{"compound": "CrFeSi", "space_group": "F-43m", "system": "(110) surface, 16.8 Å film", "method": "DFT (r2SCAN)", "computed band gap [eV]": 0.00}
{"compound": "TaMoS2Se2", "space_group": "Pmc21", "system": "free-standing 2D crystal, 4-layer", "method": "HSE06+D3(BJ)", "computed band gap [eV]": 0.00}
{"compound": "BaAsF(001)", "space_group": "Cmcm", "system": "film 10.8 angstroms in thickness", "method": "HISS+SOC", "computed band gap [eV]": 0.00}
{"compound": "intermetallic CaAu3Zn3(0001)", "space_group": "P63/m", "system": "film 4.2 angstroms in thickness", "method": "hybrid DFT (HSE06)", "remark": "doubtful", "computed band gap [eV]": 0.38}
{"compound": "Mo2As3P", "space_group": "P1", "method": "hybrid DFT (HSE06)", "computed band gap [eV]": 0.00}
{"compound": "HfNiGe2", "space_group": "P4/nmm", "system": "(100) surface, 7.6 Å film", "method": "HISS+SOC", "computed band gap [eV]": 0.00}
{"compound": "Cs2Tl2Te2S", "space_group": "P-1", "method": "optB88-vdW", "computed band gap [eV]": 0.00}
{"compound": "Pd2TeSe2S(100)", "space_group": "P21", "system": "film 18.3 angstroms in thickness", "method": "DFT (PBEsol)", "computed band gap [eV]": 0.00}
{"compound": "HfZr3CN3", "space_group": "P4mm", "system": "(110) surface, 9.1 Å film", "method": "hybrid DFT (HSE06)", "computed band gap [eV]": 0.00}
{"compound": "intermetallic SrNi2In2", "space_group": "C2/m", "method": "PBEsol+DMFT", "computed band gap [eV]": 0.00}
{"compound": "magnesium zinc selenide (Mg4ZnSe5)", "space_group": "I-4m2", "system": "(100) surface plane, film 4.1 angstroms in thickness", "method": "hybrid DFT (HSE06)", "computed band gap [eV]": 3.85}
{"compound": "scandium monoselenide (ScSe)", "space_group": "P-6m2", "method": "hybrid DFT (HSE06)", "computed band gap [eV]": 0.00}
{"compound": "CrB-type LaGa", "method": "hybrid DFT (HSE06)", "computed band gap [eV]": 0.00}
{"compound": "barium hexafluorotitanate (BaTiF6)", "system": "thin (11-20)-oriented layer, ~7 Å thick", "method": "hybrid DFT (HSE06)", "computed band gap [eV]": 7.00}
{"compound": "TaWS3Se", "space_group": "Pm", "method": "r2SCAN+D3(BJ)", "computed band gap [eV]": 0.00}
{"compound": "intermetallic OsGa2(001)", "space_group": "Fddd", "system": "film 10.9 angstroms in thickness", "method": "hybrid DFT (HSE06)", "computed band gap [eV]": 0.00}
{"compound": "Pb3Sn3S4TeSe", "space_group": "Cm", "method": "HISS+SOC", "remark": "doubtful: the gap is so narrow that the bands may be crossed or inverted", "computed band gap [eV]": 0.10}
{"compound": "CoSn4", "space_group": "Ccce", "method": "HSEsol", "computed band gap [eV]": 0.00}
{"compound": "K3RbCu2Au2Cl4Br8", "space_group": "P-4m2", "method": "r2SCANh", "computed band gap [eV]": 0.86}
{"compound": "PbZn2CdSSe3", "space_group": "Pmm2", "method": "hybrid DFT (HSE06)", "computed band gap [eV]": 1.61}
{"compound": "TiNb", "space_group": "P4/mmm", "system": "(110) surface, 14.5 Å film", "method": "hybrid DFT (HSE06)", "computed band gap [eV]": 0.00}
{"compound": "Sr3Al3SiGeNbO14", "space_group": "P3", "method": "DFT (r2SCAN)", "computed band gap [eV]": 4.47}
{"compound": "silver sulfite (Ag2SO3)", "space_group": "P21/c", "system": "(001) surface plane, film 14.1 angstroms in thickness", "measured": "bulk Ag2SO3 (P21/c): optical gap = 3.31 eV (powder, UV-vis diffuse reflectance)", "method": "hybrid DFT (HSE06)", "computed band gap [eV]": 3.71}
{"compound": "cesium lead chloride (CsPb2Cl5)", "space_group": "Immm", "system": "(100) surface plane, film 10.8 angstroms in thickness", "measured": "bulk CsPb2Cl5 (I4/mcm): optical gap = 4.46 eV (powder, diffuse reflectance onset)", "method": "r2SCAN+rVV10", "computed band gap [eV]": 3.46}